Calculated properties

| crystal | space group | system | theory | remark | result | measured |
|---|---|---|---|---|---|---|
| Co₂NiSi₆ | I4/mmm | - | r²SCAN | - | electronic density of states near the Fermi level (within about 0.2 eV) 0.235 states/eV per atom | - |
| Ga₅AlN₆ | P31m | +2% uniaxial strain along [11-20], other dimensions held | LDA | - | CBM effective mass 0.18 m₀ | - |
| manganese telluride | Cmc2₁ | - | GGA-PBE | - | net magnetic moment μ 0.00 μ_B/atom | - |
| SnGe | F-43m | +3% biaxial strain in the (001) plane | GFN1-xTB (tight binding) | - | lowest ω_opt(Γ) (< 0 if imaginary) 217.8 cm-1 | - |
| cubic CaVO₃ | Pm-3m | - | r²SCAN | doubtful | largest local spin magnetic moment μ_spin 0.986 μ_B | - |
| HgInSnO₄ | Pmc2₁ | - | GGA-PBEsol | - | calculated density 8.618 g/cm^3; average nearest-neighbor distance 2.154 Å; unit-cell edge length a 3.278 Å; cell length b 10.63 Å; lattice parameter c 5.506 Å; average Hg-site bond length (5 nearest neighbors) 2.501 Å | - |
| SnCdTe₂ | R3m | +3% shear strain between [1-100] and [11-20] | HSE06@PBE | doubtful: the step to a band edge, which was taken from another method's bands, may not hold here | theoretical smallest valence-to-conduction band gap at the same k-point 0.332 eV | - |
| ZrMoN₂ | P-3m1 | +1.5% biaxial strain in the (11-20) plane, other dimensions held | PET-MAD-S 1.6 (machine-learned potential) | - | strain energy per atom 10.33 meV/atom; average of the two in-plane principal stresses (tension taken as positive) 9.543 GPa | - |
| SnTiO₃ | Amm2 | - | rSCAN | - | theoretical smallest valence-to-conduction band gap at the same k-point 2.102 eV | - |
| MgAuP | P-62m | - | r²SCAN | - | electronic density of states near the Fermi level (within about 0.2 eV) 0.109 states/eV per atom | - |
| LiPSe₂ | Cc | - | GGA-PBE | - | hole effective mass (harmonic mean over directions) 0.358 m₀ | - |
| Au₂WS₄ | P-42m | +1.5% uniaxial strain along [110] | PET-OMat-S+D3(BJ) (machine-learned potential) | - | mean atomic volume 24.3 Å³/atom | - |
| Zn₂PCl | - | 2D sheet, on the lattice of Zn2PBr | GGA-PBEsol | doubtful: the gap is so narrow that the bands may be crossed or inverted | theoretical smallest valence-to-conduction band gap at the same k-point 0.060 eV | - |
| TiBiFe₂O₆ | R3 | - | GGA-PBE | - | net magnetic moment μ 0.01 μ_B/atom | - |
| Pb₃S₂Se | I4/mmm | - | TPSS | - | enthalpy of formation -0.58 eV atom⁻¹ | - |
| BiSbSe₃ | - | 2D sheet, +4% biaxial strain in its plane | rev-vdW-DF2 | - | strain energy per atom 23.80 meV/atom; average in-plane stress (tensile positive) 2.964 N/m | - |
| TiTaGe₂ | Cmmm | - | PET-OMat-S (machine-learned potential) | without LO-TO splitting | highest optical phonon frequency at Γ 277 cm-1 | - |
| RuNiGe₄ | R-3m | +2% uniaxial strain along [11-20], other dimensions held | r²SCAN | - | electronic density of states near the Fermi level (within about 0.2 eV) 0.451 states/eV per atom | - |
| B₄P₂AsSb | Pmm2 | +2% uniaxial strain along [001] | LDA | - | lowest ω_opt(Γ) (< 0 if imaginary) 138.9 cm-1 | - |
| HfPdSe₄ | P2/m | - | rev-vdW-DF2 | - | average Hf-site bond length (6 nearest neighbors) 2.667 Å | - |
| IrO2 | Pa-3 | +2% biaxial strain in the (111) plane | PW91 | - | mean atomic volume 10.2 Å³/atom | unstrained IrO2 (P42/mnm): volume = 10.68 Å³/atom (diffraction) |
| Ca₅OSe₄ | I4/mmm | on the lattice of Ca5OS4 | PBE+D3 | - | theoretical smallest valence-to-conduction band gap at the same k-point 1.732 eV | - |
| Ag₄PdNiSn₂ | P-4m2 | - | GGA-PBEsol | - | enthalpy of formation -0.12 eV atom⁻¹ | - |
| GaAlNP | Cm | -0.8% biaxial strain in the (001) plane | MACE-MPA-0 (machine-learned potential) | - | strain energy per atom 0.958 meV/atom; average of the two in-plane principal stresses (tension taken as positive) -1.251 GPa | - |
| niobium pentoxide | P2/m | -3% uniaxial strain along [010], other dimensions held | GGA-PBEsol | doubtful | CBM effective mass 0.67 m₀ | Nb2O5 (α): electron mass = 4 m_e (oxygen-deficient, n-type, Seebeck effect) |
| GeSi₅N₈ | I-4 | +0.8% biaxial strain in the (001) plane | LDA | doubtful | hole effective mass (harmonic mean over directions) 1.311 m₀ | - |
| RuFe₃Si₄ | R3 | - | mBJ | doubtful: the gap is so narrow that the bands may be inverted | hole effective mass (harmonic mean over directions) 2.228 m₀ | - |
| SnGeO4 | P21/c | +0.5% biaxial strain in the (001) plane | rigid-ion Morse (force field) | - | mean atomic volume 10.7 Å³/atom | - |
| Heusler YAu2In | Fm-3m | - | PW91 | - | electronic density of states near the Fermi level (within about 0.2 eV) 0.426 states/eV per atom; ⟨vF⟩ 8.321 10⁵ m/s | - |
| Sr₂ZrHfO₆ | P4/mbm | - | GGA-PBEsol | doubtful | hole effective mass (harmonic mean over directions) 2.611 m₀ | - |
| BiCrO3 | P4mm | at 6 GPa | GGA-PBEsol | - | unit-cell edge length a 3.797 Å; lattice parameter c 3.932 Å; calculated density 9.051 g/cm^3; average nearest-neighbor distance 1.994 Å; average Cr-site bond length (5 nearest neighbors) 1.909 Å | BiCrO3 (perovskite, C2/c) at ambient pressure: density = 8.715 g/cm³ (from unit-cell volume) |
| VWCrN₃ | P3m1 | on the lattice of TaWCrN3 | r²SCAN+rVV10 | - | net magnetic moment μ 0.66 μ_B/atom | - |